Task: estimate the HSE result for double perovskite Ca2AlNbO6.
Answer: calculated smallest direct band-gap energy Eg,dir 5.17 eV and calculated band gap including spin-orbit coupling 5.09 eV

Task: estimate the HSE result for Mg2OS (#59).
Answer: calculated smallest direct band-gap energy Eg,dir 4.37 eV

Q: What does HSE give for gadolinium indate (#194)?
A: The calculated smallest direct band-gap energy Eg,dir is 3.58 eV.

Q: What does HSE give for Mg3HgS4 (#215)?
A: The calculated smallest direct band-gap energy Eg,dir is 2.99 eV, the crystallographic density Dx is 3.56 g cm⁻³ and the energy relative to the most stable decomposition products is 17 meV/atom.

Q: What does HSE give for Li2Zn3Ge6O16 (#4)?
A: The calculated smallest direct band-gap energy Eg,dir is 4.77 eV.

Task: estimate the HSE result for Mg5SeS4 (#166).
Answer: calculated smallest direct band-gap energy Eg,dir 3.94 eV and calculated band gap including spin-orbit coupling 2.80 eV

Q: What does HSE give for In2SeS (#160)?
A: The calculated smallest direct band-gap energy Eg,dir is 1.37 eV and the calculated band gap including spin-orbit coupling is 1.35 eV.

Task: estimate the HSE result for C12N2F10 (#15).
Answer: calculated smallest direct band-gap energy Eg,dir 2.91 eV

Q: What does r²SCAN+rVV10 give for BaAg2S2 (#164) (no spin)?
A: The calculated smallest direct band-gap energy Eg,dir is 1.35 eV.

Q: What does r²SCANh give for Zn12GeSi5O24 (#1)?
A: The calculated smallest direct band-gap energy Eg,dir is 4.33 eV, the calculated band gap including spin-orbit coupling is 4.33 eV, the crystallographic density Dx is 4.38 g cm⁻³ and the energy relative to the most stable decomposition products is 2 meV/atom.

Q: What does HSE give for rhombohedral lead zirconium oxide (#160)?
A: The calculated smallest direct band-gap energy Eg,dir is 4.18 eV and the calculated band gap including spin-orbit coupling is 3.92 eV.

Q: What does HSE06+D3 give for Li2SrGeTe4 (#121)?
A: The calculated smallest direct band-gap energy Eg,dir is 0.59 eV, the calculated band gap including spin-orbit coupling is 0.61 eV, the crystallographic density Dx is 5.04 g cm⁻³ and the energy relative to the most stable decomposition products is 13 meV/atom.

Q: What does HSE give for lanthanum zinc titanate (#14)?
A: The calculated smallest direct band-gap energy Eg,dir is 2.14 eV and the calculated band gap including spin-orbit coupling is 2.13 eV.
When it is measured, the band gap is 3.9 eV (powder, diffuse reflectance).

Task: estimate the HSE result for rhombohedral tetraaluminium tricarbide.
Answer: calculated smallest direct band-gap energy Eg,dir 2.89 eV

Q: What does HSE give for BaTe2O6 (Cmcm)?
A: The calculated smallest direct band-gap energy Eg,dir is 3.97 eV and the calculated band gap including spin-orbit coupling is 3.33 eV.

Q: What does HSE give for caesium hexafluoroarsenate (#148)?
A: The calculated smallest direct band-gap energy Eg,dir is 8.51 eV and the calculated band gap including spin-orbit coupling is 8.38 eV.

Task: estimate the HSE result for defect chalcopyrite cadmium aluminum sulfide (#82).
Answer: calculated smallest direct band-gap energy Eg,dir 3.99 eV, calculated band gap including spin-orbit coupling 3.91 eV, crystallographic density Dx 3.05 g cm⁻³ and energy relative to the most stable decomposition products -34 meV/atom
Measurements on it find a band gap of 4.2 eV (tetragonal, approximate) and a density of 3.06 g/cm³ (thiogallate).

Task: estimate the HSE result for Er2Si2O7 (P21/c) (remark: 4f levels left out).
Answer: calculated smallest direct band-gap energy Eg,dir 6.78 eV

Task: estimate the HSE result for Bi6O8S (#12).
Answer: calculated smallest direct band-gap energy Eg,dir 1.66 eV and calculated band gap including spin-orbit coupling 0.86 eV

Task: estimate the HSE result for CdZnTe2 (#122).
Answer: calculated smallest direct band-gap energy Eg,dir 1.79 eV and calculated band gap including spin-orbit coupling 1.49 eV

Q: What does HSE give for AgInTeSe (#24)?
A: The calculated smallest direct band-gap energy Eg,dir is 0.94 eV.

Task: estimate the GGA-PBEsol result for bismuth cuprate (#130).
Answer: calculated smallest direct band-gap energy Eg,dir 0.58 eV

Q: What does HSE give for CdGaAsS (#160)?
A: The calculated smallest direct band-gap energy Eg,dir is 1.46 eV.

Task: estimate the HSE result for Ge3TeSe2 (#8).
Answer: calculated smallest direct band-gap energy Eg,dir 0.74 eV